DFT results

Formula & Symmetry & Case & Method & Remark & Result & experiment \\
\hline
Nb-Au compound Nb$_2$Au$_3$ & Immm & - & r²SCAN+SOC & - & formation energy -0.18 eV/atom & - \\
RbCl2F & P4/mmm & - & SCAN & doubtful & hole mass (harmonic mean over directions) 2.313 m_e & - \\
Ga$_7$P$_3$N$_2$Sb$_2$ & R3m & - & r2SCAN & - & lowest optical phonon at the zone centre (negative if imaginary) 34.03 cm⁻¹ & - \\
aluminum niobate (AlNbO$_4$) & I$\bar{4}$m2 & started as Imm2 & r²SCAN+D3(BJ) & - & volume 11.3 Å³/atom & - \\
Cu$_2$Ni$_2$AgAuIn$_4$ & Cm & - & HSE06 & - & calculated band gap 0.00 eV & - \\
AgCuIn2Se4 & I-4 & +4.5% shear strain between [001] and [100] & LDA & - & energy relative to the unstrained cell 4.243 meV/atom; shear stress 1.217 GPa & - \\
Ti-Nb-V-Fe compound Ti$_2$NbV$_2$Fe & C2/m & - & r2SCAN & - & volume 15.0 Å³/atom & - \\
lead indium iron fluoride (PbInFeF$_6$) & P3m1 & - & SevenNet-0 (machine-learned potential) & - & lowest optical phonon at the zone centre (negative if imaginary) -73.94 cm⁻¹ & - \\
Ni-Au-In compound Ni$_2$AuIn & P4/mmm & - & HSE06 & doubtful & mean Fermi velocity 6.408 10⁵ m/s & - \\
Cd-Y-Ag compound CdY$_2$Ag & P4/mmm & +1.2% biaxial strain in the (001) plane & r2SCAN & - & volume 25.2 Å³/atom & - \\
Sc$_4$OSe$_3$ & Cmmm & - & r²SCAN+D3(BJ) & - & formation energy -2.05 eV/atom & - \\
Sr2SCl2 & P-3m1 & - & r²SCAN+D3(BJ) & - & calculated smallest direct gap 4.449 eV & - \\
strontium hafnium zirconium oxide (Sr$_2$HfZrO$_6$) & Cm & - & r²SCAN+D3(BJ)-ATM & - & volume 15.1 Å³/atom & - \\
Cd$_3$Be$_2$Se$_2$Te$_3$ & R3m & - & HSE06 & - & calculated band gap 1.29 eV & - \\
Sr$_2$Al$_2$Si$_2$P$_5$N & P1 & - & vdW-DF3-opt1 & doubtful & hole mass (harmonic mean over directions) 0.606 m_e & - \\
BeMgGe$_2$As$_4$ & I$\bar{4}$2m & - & r2SCAN & - & lowest optical phonon at the zone centre (negative if imaginary) 86.84 cm⁻¹ & - \\
ordered Mg$_{0.5}$Zn$_{0.5}$S & I$\bar{4}$2d & +2% uniaxial strain along [110] & r2SCAN & - & lowest optical phonon at the zone centre (negative if imaginary) 104.3 cm⁻¹ & - \\
NbV2B6 & P6/mmm & - & r2SCAN & - & formation energy -0.74 eV/atom & - \\
Ag$_2$NaAsSe$_4$ & I$\bar{4}$ & on the lattice of Ag2CuAsSe4 & HSE06 & - & calculated smallest direct gap 1.403 eV & - \\
K$_2$SF$_4$Cl$_2$ & I4/m & - & r2SCAN & doubtful & electron effective mass 1.26 m_e & - \\
ordered Mg$_{0.5}$Hg$_{0.5}$S & Pmc2$_1$ & - & SCAN+rVV10 & - & electron effective mass 0.19 m_e & - \\
LaCu2BiO2Se2 & P4mm & - & rMS-RPBEl & - & formation energy -1.22 eV/atom & - \\
La-Y-Pd-Ga compound LaYPd$_2$Ga$_2$ & P$\bar{3}$m1 & - & MACE-MPA-0 (machine-learned potential) & - & formation energy -0.86 eV/atom & - \\
2H-tin disulfide & - & +0.75% shear strain between [0001] and [11-20] & HSE06+D3 & without LO-TO splitting & highest zone-center phonon 354 cm-1 & unstrained SnS2 (P-3m1): highest zone-centre phonon 339 cm⁻¹ (single crystal, room-temperature far-infrared reflectivity) \\